monoclinic PbWO$_{5}$ (Cm) (in the SnWO$_{5}$ lattice) was studied in AM05, where its theoretical E$_{g}$ (direct) equals 1.453 eV.
Within PET-OMat-S (machine-learned potential), zinc-blende CdTe (F-43m) (+2% uniaxial strain along [001]) is found to have a volume per atom of 37 Å³/atom. Measurements on unstrained CdTe (F-43m) find a volume of 34.01 Å³/atom (diffraction).
Within PET-OMat-S (machine-learned potential), Ag2Cu2Al7In (Fmm2) is found to have an isotropic aggregate V$_{S}$ of 2.494 km/s and a Debye temperature from elastic wave velocities of 316.9 K.
Within evGW0@r2SCAN, orthorhombic AlBNP (Pmc2$_{1}$) ((100) in-plane biaxial strain of -1.5%) is found to have a theoretical band gap of 1.7 eV.
Within HSE06, rhombohedral TlLaSTe (R3m) (in the KLaSTe lattice) is found to have a theoretical E$_{g}$ (direct) of 2.821 eV.
orthorhombic VMnIrNi (Pmmm) (uniaxial strain ε = +1% along [100]) was studied in MACE-MPA-0 (machine-learned potential) (remark: without LO-TO splitting), where its ω$_{max}$(Γ) equals 253 1/cm.
half-Heusler NbFeSb was studied in LDA, where its theoretical E$_{g}$ (direct) equals 1.182 eV.
Within HSE06, tetragonal SrZnPd$_{2}$Ga (I-4m2) is found to have a theoretical band gap of 0.0 eV.
Within PBEsol, rhombohedral Zn$_{5}$Pb (R32) (in the Ni$_{5}$Pb lattice) is found to have a mean distance to the closest neighbouring atom of 2.487 Å and an average distance from the Zn site to its 12 nearest neighbors of 2.587 Å.
Within HSE06, trigonal CdZn$_{5}$S$_{4}$Te$_{2}$ (P3m1) is found to have an effective mass of electrons of 0.18 m0.
MgZr2Ti (P4/mmm) was studied in TPSS, where its D(E) averaged from about 0.2 eV below to about 0.2 eV above E$_{F}$ equals 0.931 states/eV per atom.
Within PET-MAD-S 1.6+D3(BJ) (machine-learned potential), trigonal ZrSn$_{3}$S$_{7}$Se (P3m1) is found to have an isotropic shear modulus μ (Hill approximation) of 22.68 GPa, a VRH Young's modulus of 57.01 GPa, a C$_{11}$ of 129.0 GPa, a C$_{12}$ of 39.24 GPa, a C$_{13}$ of 12.48 GPa and a C$_{33}$ of 37.63 GPa.